Simulation summary

compound	space group	case	theory	remark	computed VBM–CBM gap [eV]	experiment
LiLuNiGe	F-43m	-	HSE06	-	0.73	-
Fe5Ge3	Im-3m	-	HSE06	-	0.00	-
As2 Zr3	Pnma, No. 62	(001)-oriented surface, 10.1 Å slab	HSE06	-	0.00	-
N5 Zr4	I4/m, No. 87	(100)-oriented surface, 14.4 Å slab	PBEsol	-	0.00	-
Ge1 In2 Pd5	Pbam, No. 55	(100)-oriented surface, 11.2 Å slab	HSE06	-	0.00	-
Mg3 Pd4 Ta1	P4/mmm, No. 123	(110)-oriented surface, 6.2 Å slab	HSE06	-	0.00	-
As2 Ba1 Na4	R-3m, No. 166	(11-20)-oriented surface, 12.5 Å slab	HSEsol	-	0.89	-
Hf2TaSe6	R-3	-	HSEsol	-	0.00	-
Te8 Ti3 Zr1	R-3m, No. 166	isolated sheet, 1 layer thick	r2SCAN	-	0.00	-
Hg1 Se2 Te3 Zn4	R3m, No. 160	(11-20)-oriented surface, 4.2 Å slab	HSE06	-	2.87	-
spinel zinc gallate	Fd-3m, No. 227	-	BEEF-vdW	-	2.35	-
MgHg3S3Se	R3m	(11-20) surface, 4.2 Å film	HSE06	-	2.46	-
CeCu2Si2	I4/mmm	(100) surface, 8.1 Å film	HISS	-	0.00	bulk CeCu2Si2 (I4/mmm): band gap 0 eV (a metal, no gap)
Ca1 Cd1 Nb4 O12	C2/m, No. 12	-	HSE06	-	4.77	-
Ca1 P1 Zn1	C2/m, No. 12	-	r²SCAN-L	-	0.96	-
Mo3IrPt2	P2/m	(001) surface, 13.3 Å film	HSE06	-	0.00	-
Ag1 O2 Tl1	R-3m, No. 166	(10-10)-oriented surface, 9.9 Å slab	HSE06	-	0.00	-
Au1 Ta5	Cmmm, No. 65	-	HSE06	-	0.00	-
Eu1 Hg3	-	film with its surfaces parallel to the (0001) planes, thickness ~8 Å, Y replacing the outermost Eu atoms	PBEsol+SOC	-	0.00	-
Zr4Pd4SnGeSi2	Pm	-	r²SCAN0	-	1.58	-
As1 Ga1 Mg1	C2, No. 5	-	r²SCAN+D3(BJ)-ATM+SOC	-	0.28	-
LaIrCoO6	P312	(11-20) surface, 10.1 Å film	r2SCAN	doubtful: the gap is so narrow that the bands may be crossed or inverted	0.03	-
Cs2TaBr6	Fm-3m	(110) surface, 3.8 Å film	HSE06	-	0.00	-
Co2 Si1 Zn1	-	film with its surfaces parallel to the (110) planes, around 11 Å in thickness, indices relative to the ordered structure's axes, outermost Co exchanged for Ir	HSE06	-	0.00	-